Computed values

r2SCAN meta-GGA predicts that beryllium cadmium oxide (BeCdO2) in I-42d, tetragonal (at 3 gigapascals) has a min. optical phonon freq. at Γ (imag. as negative) of 125.3 1/cm, a mean phonon thermal conductivity κ_ph at a temperature of 300 K of 8.950 W/m·K, a phonon thermal conductivity κ_ph in the plane normal to c at 300 K of 9.237 W/m·K, a c-axis phonon thermal conductivity κ_ph at T = 300 K of 8.377 W/m·K and an isotropic average of the lattice thermal conductivity tensor at 300 K in the absence of isotopic disorder of 9.169 W/m·K.

WC predicts that SrMgZnAl intermetallic in F-43m, cubic (at 1.5 gigapascals) has a cell volume per atom of 22.1 A^3/atom.

GAM gives Ga2Te2S in Cc, monoclinic a harmonic average of the effective mass of holes over crystal directions of 0.458 m_0.

HSE06 hybrid DFT gives HgZn5S4Te2 in Cm, monoclinic a cell volume per atom of 23.8 A^3/atom.

BEEF-vdW predicts that ordered Cd0.25Hg0.75O in Pm, monoclinic (+1% isotropic strain within the (010) plane) has an E_strain of 0.965 meV per atom and an average in-plane stress (σ_xx + σ_yy)/2 (tensile > 0) of 0.961 GPa.

HSE06 hybrid DFT predicts that rubidium gallium hydride (Rb2GaH5) in I4mm, tetragonal has a calculated E_g of 2.52 eV.

DFT-LDA predicts that TiNiGa in I4mm has a cell volume per atom of 12.9 A^3/atom. When TiNiGa (P-62m) is measured, the volume is 14.08 Å³/atom (diffraction).

DFT (PBEsol) predicts that La4Sc intermetallic in R-3m, rhombohedral (at 0.5 gigapascals) has a min. optical phonon freq. at Γ (imag. as negative) of 31.03 1/cm.